{"formula": "rock-salt ScS", "sg": "Fm3̄m", "case": "(110)-plane biaxial strain: -0.75%", "xc": "DFT (PBEsol)", "mean atomic volume [A^3/atom]": 17.0, "measured": "unstrained ScS (Fm-3m): volume = 17.23 Å³/atom (diffraction)"}
{"formula": "Te", "sg": "C2/m", "case": "at 1 gigapascals", "xc": "rev-vdW-DF2", "remark": "doubtful: it relaxed to a cell whose proportions differ from the given one's by over 8%", "mean density of states in a window of roughly ±0.4 eV centred on EF [states/eV per atom]": 0.567}
{"formula": "W₃GeSi₅", "sg": "Cm", "xc": "PET-OMAD-S (machine-learned potential)", "remark": "without LO-TO splitting", "highest phonon wavenumber at q = 0 (without LO–TO splitting) [cm^-1]": 414}
{"formula": "NaCrO2", "sg": "C2/m", "xc": "DFT-LDA", "bulk modulus K [GPa]": 144}
{"formula": "CaH₂O₂", "case": "nanosheet", "xc": "MACE-MPA-0 (machine-learned potential)", "mean 2D Young's modulus [N/m]": 37.06}
{"formula": "beta-GaS", "case": "P63/mmc before relaxation", "xc": "HSE06@PBE", "calculated lowest direct band-gap energy E_dir [eV]": 2.544, "measured": "smallest direct gap = 2.83 eV (single crystal, 298 K, peak position, possibly excitonic, reflection peak)"}
{"formula": "anatase TiO2", "sg": "I41/amd", "case": "-0.75% uniaxial strain along [001]", "xc": "DFT (PBE)", "calculated lowest direct band-gap energy E_dir [eV]": 2.389, "measured": "unstrained TiO2 (anatase, I41/amd): smallest direct gap = 3.5 eV"}
{"formula": "ordered CuAl₀.₅Ga₀.₅O₂", "sg": "P3̄m1", "xc": "BLYP", "mean atomic volume [A^3/atom]": 11.3}